| Crystal | Symmetry | System | Theory | Result | experimental value |
|---|---|---|---|---|---|
| MnSe | I-4m2 | -3.6% biaxial strain in the (110) plane | PBE | average volume per atom 23.9 Å^3/atom | unstrained MnSe (P63mc): volume 24.70 Å³/atom (diffraction) |
| YAgO2 | P-6m2, No. 187 | P3m1 before relaxation | PBE | average volume per atom 16.3 Å^3/atom | - |
| Ti2TaCu6Pt3 | Pmm2, No. 25 | - | PBE | DOS near E_F (about ±0.4 eV) 1.047 states/eV per atom | - |
| MnSeTe | P2_1/c, No. 14 | +1.2% [001] uniaxial strain | PBEsol | maximum distance from Te to its first-shell neighbors 2.858 Å; mean transverse normal strain -0.141 % | - |
| Mg5STe4 | R3m, No. 160 | - | LDA | directionally averaged hole effective mass (harmonic mean) 0.477 m₀ | - |
| Ba2SnPbO6 | P4/mmm, No. 123 | - | MACE-MPA-0 (machine-learned potential) | average volume per atom 15.6 Å^3/atom | - |
| Pb3Se2Te | C2/c, No. 15 | biaxial ε_∥ = -1.6%, (100) plane | PBE | computed smallest direct gap 0.493 eV | - |
| Se (elemental selenium) | C2/m, No. 12 | at a pressure of 0.5 GPa | LDA | mean magnitude of the group velocity on the Fermi surface 5.639 10⁵ m/s | - |